First-principles data

At the r2SCAN0 level, antifluorite Na2S (Fm-3m) shows a calculated min. direct gap of 4.54 eV.

At the G0W0@HSE06 level, Cs2ZnGe3Te8 (P2_12_12_1) (r2SCAN+rVV10 optimized structure) shows a calculated min. direct gap of 1.56 eV. Experimentally, Cs2ZnGe3Te8 (P212121) has a band gap of 1.07 eV (orthorhombic).

According to HSEsol, LiBaB9O15 (R-3c) has a calculated min. direct gap of 7.42 eV.

At the r2SCAN with spin-orbit coupling level, Na2Te (Fm-3m) (r2SCAN+rVV10 optimized structure) shows a calculated min. direct gap of 2.48 eV.

At the vdW-DF-cx level, cubic Sc2O3 (Ia-3) shows a calculated min. direct gap of 3.89 eV. As measured, it has a band gap of 6.0 eV (approximate).

At the HSEsol level, rock-salt RbF (Fm-3m) shows a calculated min. direct gap of 7.80 eV. In the lab, RbF (Fm-3m) shows a band gap of 10.3 eV (rock salt, mostly low-temperature values).

According to optB88-vdW, rocksalt RbI (Fm-3m) has a calculated min. direct gap of 3.79 eV. As measured, it has a band gap of 6.1 eV (rocksalt).

At the QSGW level, AgPd(IO3)3 (P-1) (on the r2SCAN structure) shows a calculated min. direct gap of 4.75 eV.

According to BLYP, cubic Hf3N4 (I-43d) has a calculated min. direct gap of 1.21 eV. Experiment gives it a band gap of 1.8 eV (cubic Th3P4 type, nearly direct; spectroscopy combined with theory, soft X-ray spectroscopy).

According to r2SCAN0, RbBO2 (R-3c) has a calculated min. direct gap of 6.73 eV.

According to HSE06+D3, scheelite-type CaMoO4 (I4_1/a) has a calculated min. direct gap of 5.04 eV. Measurements on it find a band gap of 3.79 eV (tetragonal scheelite, powder, UV-vis diffuse reflectance).

At the r2SCANh level, monoclinic GeP (C2/m) shows a calculated min. direct gap of 1.88 eV. Experiment gives it a band gap of 0.9 eV.

At the CAM-B3LYP level, BGO (Bi4Ge3O12) (r²SCAN-relaxed geometry) shows a calculated min. direct gap of 7.96 eV. As measured, it has a band gap of 4.1 eV (eulytite, 298 K, approximate value).

At the DFT-LDA level, CsH2PO4 (P21/m) shows a calculated min. direct gap of 5.56 eV.

At the PBE0 level, InCl3 (C2/m) shows a calculated min. direct gap of 5.94 eV.

At the PBE0 level, B2 CsBr (r2SCAN+rVV10 optimized structure) shows a calculated min. direct gap of 6.48 eV. Experiment gives CsBr (Pm-3m) a band gap of 7.5 eV (mean value).

At the r2SCANh level, Cu2ZnGeSe4 (I-4) (r²SCAN-relaxed geometry) shows a calculated min. direct gap of 0.91 eV. In the lab, it shows a band gap of 1.38 eV (powder, diffuse reflectance).

According to r2SCANh, cubic elpasolite Cs2KMnF6 has a calculated min. direct gap of 2.68 eV.

At the HSE06 hybrid DFT level, chalcopyrite CuAlS2 shows a calculated min. direct gap of 3.15 eV. Experimentally, it has a band gap of 3.5 eV (optical absorption and thermoreflectance).

At the PBE0 level, CsDyZnTe3 (Cmcm) (remark: 4f levels left out) shows a calculated min. direct gap of 2.80 eV. When it is measured, the band gap is 2.12 eV (approximate value).

At the DD-r2SCANH with spin-orbit coupling level, Ba2BiInS5 (Cmc2_1) (r2SCAN+rVV10 optimized structure) shows a calculated min. direct gap of 2.87 eV.

At the r2SCANh level, RbSc(SeO3)2 (P6_3mc) shows a calculated min. direct gap of 5.66 eV. As measured, it has an optical gap of 4.9 eV (298 K, UV-vis diffuse reflectance).

At the PBE0 level, CaZn2P2 (P-3m1) shows a calculated min. direct gap of 2.51 eV.

According to r2SCANh, CsCeCdSe3 (Cmcm) has a calculated min. direct gap of 2.72 eV. When it is measured, the band gap is 2.4 eV (orthorhombic).